Calculated properties

1. Ag₃AlGa₂S₆ (P31c), ε = +2.4% along [11-20], all other strain components zero: B1WC calculated band gap 2.06 eV
2. MgHgZnS₃ (Imm2): LDA calculated smallest direct gap 1.336 eV
3. ZrHfSnS₆ (P3m1): BEEF-vdW mean electron effective mass 0.64 m_e
4. Nb₂MnIr₃ (Cmmm), 120° spiral spin structure: GGA-PBEsol calculated band gap 0.00 eV
5. r-BN (R3m), +3% shear strain between [1-100] and [11-20]: DD-RSH-CAM calculated band gap 6.51 eV; vs experimental value: unstrained BN (3-layer polytype, R3m): optical gap = 5.95 eV (8 K, micro-photoluminescence)
6. V8Cr (I4/mmm): PET-OMat-S (machine-learned potential) elastic constant C11 253.3 GPa, elastic constant C12 132.9 GPa, elastic constant C13 133.5 GPa, elastic constant C33 258.8 GPa, elastic constant C44 -1.81 GPa
7. C4H8N10O8 (P-1), at 2 GPa: rVV10 (remark: doubtful) mean electron effective mass 4.22 m_e
8. Ti₄GaC₂O (P-6m2): r2SCAN+rVV10 density of states within about 0.2 eV of the Fermi level 0.358 states/eV per atom